DFT results

r²SCAN+rVV10 predicts that CaPdPO6 in P312 (-1.2% biaxial strain in the (0001) plane) (remark: doubtful: the average over energy may be far from the value at the Fermi level itself, and can even change the other way) has a density of states N(E) averaged over approximately E_F ± 0.2 eV of 0.649 states/eV per atom.
r2SCAN meta-GGA gives Mn6Fe3Co2Ni in Cc a density of 9.190 g/cm3, an average distance from each atom to its closest neighbor of 2.381 Å, a lattice constant a of 8.905 Å, a b lattice parameter of 7.302 Å, a lattice parameter c of 8.534 Å and an interaxial angle β in the conventional cell of 118.7 degrees.
WC gives Cu2HgTiS4 in I-42m (+2.25% uniaxial strain along [100]) a mean atomic volume of 20.0 A^3/atom.
PET-OMAD-S (machine-learned potential) predicts that Cd3STe2 in P3m1, no. 156 has a C44 of 11.99 GPa, a Poisson's ratio (Hill) of 0.359, a v_L (polycrystal) of 3.347 km/s, a S-wave velocity of the polycrystalline material of 1.568 km/s and an elastic Debye temperature θ_D of 167.4 K.
r²SCAN+D3(BJ) predicts that C2I4O2Pt2 in C2/c, no. 15 has a distance from oxygen to the closest atom in its first coordination shell of 1.137 Å and a maximum first-shell bond length around oxygen of 1.137 Å.
HSE06+BSE predicts that CS2 in Cmce (at 0.5 GPa) has an E_b^exc of the direct-exciton ground state of 2.485 eV and a first bright exciton energy E_X of 3.313 eV.
r2SCAN meta-GGA gives AuHf2As4 in P-4m2, no. 115 a mean atomic volume of 19.3 A^3/atom.
MS-B86bl gives B2 InRh (+1.5% [111] uniaxial strain, lateral dimensions fixed) a calculated VBM–CBM gap of 0.00 eV.
DFT-LDA gives VNbCr2O8 in Pmmm, no. 47 a density of states N(E) averaged over approximately E_F ± 0.4 eV of 0.376 states/eV per atom, a degree of spin polarisation around E_F of 78.64 % and a largest on-site spin moment of 2.273 μB.
HSE06 hybrid DFT gives ZnCaSrP2 in Cmc21, no. 36 (-2% equibiaxial strain in (001)) a lattice constant a of 4.073 Å, a b lattice parameter of 15.88 Å, a lattice parameter c of 7.124 Å, a density of 3.675 g/cm3, an average distance from each atom to its closest neighbor of 2.641 Å and a distance from phosphorus to the closest atom in its first coordination shell of 2.416 Å.
GGA-PBEsol gives AsSeF in P63mc a formation energy of -0.90 eV/atom.
DFT-LDA predicts that C19H14F6N2 in P-1, no. 2 (pressure: 1 GPa) has a hole effective mass m_h* harmonically averaged over directions of 2.897 m0.
r2SCAN meta-GGA gives Bi4LiPt3Sr2 in P-4m2, no. 115 a density of states N(E) averaged over approximately E_F ± 0.2 eV of 0.356 states/eV per atom.
Measurements on unstrained Fe (cubic) find a density of 7.87 g/cm³. Measurements on unstrained Fe (γ, fcc, Fm-3m) find a = 3.59 Å. GGA-PBEsol gives iron in Fm-3m, no. 225 (+0.5% strain applied along the [111] axis) a lattice constant a of 3.411 Å, a density of 9.344 g/cm3, an average distance from each atom to its closest neighbor of 2.408 Å, a distance from iron to the closest atom in its first coordination shell of 2.408 Å, a maximum first-shell bond length around iron of 2.417 Å and an average transverse strain of -0.083 %.
rVV10 gives SrSb4O6Br2 in I4/mmm, no. 139 (+0.75% equibiaxial strain in (001)) a strain energy of 1.088 meV/atom and an average of the two in-plane principal stresses (tension taken as positive) of 1.242 GPa.
MACE-MPA-0 (machine-learned potential) gives Ta2VMn3 in P63/mmc a lowest q = 0 optical phonon frequency ν_opt (minus sign if imaginary) of 64.03 cm-1.
r2SCAN meta-GGA predicts that Mg2Ti5 in C2/m, no. 12 (+0.75% strain applied along the [010] axis) has a lattice constant a of 9.553 Å, a b lattice parameter of 4.123 Å, a lattice parameter c of 6.524 Å, a density of 3.762 g/cm3, an average distance from each atom to its closest neighbor of 2.880 Å and a distance from magnesium to the closest atom in its first coordination shell of 2.884 Å.
As measured, Sn (Fd-3m) has a bulk modulus of 43 GPa (diamond cubic (alpha)). PET-OMat-S (machine-learned potential) gives alpha-tin an incompressibility of 34 GPa.
MACE-MPA-0 (machine-learned potential) gives NiScO3 in R3c, no. 161 a C11 of 114.2 GPa, a C12 of 289.0 GPa, a C13 of 90.76 GPa, a C33 of 148.6 GPa and a C44 of -25.33 GPa.
HSE06 hybrid DFT predicts that HgCd3Se4 in R3m, no. 160 (at the lattice parameters of Cd3HgS4) has a calculated direct gap E_g,dir of 1.190 eV.
r2SCAN meta-GGA predicts that Sr2Ba2Se3Te in I4/mmm, no. 139 (pressure: 2 GPa) has a hole effective mass m_h* harmonically averaged over directions of 0.433 m0.
HSE06 hybrid DFT predicts that RbUF6 in R-3 has a mean atomic volume of 19.1 A^3/atom.
MACE-MPA-0 (machine-learned potential) predicts that SnCo2Fe in P4/mmm, no. 123 (-1.6% equibiaxial strain in (001)) has a strain energy of 2.902 meV/atom and an average of the two in-plane principal stresses (tension taken as positive) of -2.038 GPa.
GGA-PBEsol gives NiCo5Si6 in C2/m, no. 12 a lattice constant a of 11.67 Å, a b lattice parameter of 3.903 Å, a lattice parameter c of 6.743 Å, a density of 6.893 g/cm3, an average distance from each atom to its closest neighbor of 2.369 Å and an interaxial angle β in the conventional cell of 125.0 degrees.